Calculated properties

As measured, bulk HfO2 (monoclinic, P21/c) has a smallest direct gap of 5.61 eV (powder, 300 K, diffuse reflectance). The (100) face of hafnium(IV) oxide (HfO2) in No. 137 (5.4 Å film) was studied in PBE0@PBE, where its calculated smallest direct gap equals 5.024 eV.
a (100)-oriented Cd5Se4Te surface in No. 119 (8.9 Å film) was studied in revPBE, where its electron affinity equals 4.1 eV.
a (11-20)-oriented NaBiSeTe surface in No. 160 (6.5 Å film) was studied in GGA-PBE, where its ionization energy equals 4.6 eV.
The (001) face of iron monoboride (FeB) in No. 62 (5.9 Å film) was studied in GGA-PBEsol, where its density of states within about 0.2 eV of the Fermi level equals 0.597 states/eV per atom, its spin polarisation near the Fermi level equals -50.78 % and its largest spin moment on one atom equals 1.903 μB.
Within HSE06@PBE, a (11-20)-oriented SnSi5 surface in No. 156 (4.0 Å film, hydrogen-capped) is found to have a calculated smallest direct gap of 2.742 eV.
Si2CN4 in No. 41 was studied in PET-OMat-S+D3(BJ) (machine-learned potential), where its volume equals 13 Å³ per atom.
Within PET-OMat-S (machine-learned potential), the (11-20) surface of GaInAsSb in P3m1 (6.5 Å film) is found to have a surface energy of 0.4 J/m².
An isolated sheet of WTeS in No. 12 (2 layers) was studied in PBE+D3(BJ), where its hole mass (harmonic mean over directions) equals 1.533 m_e.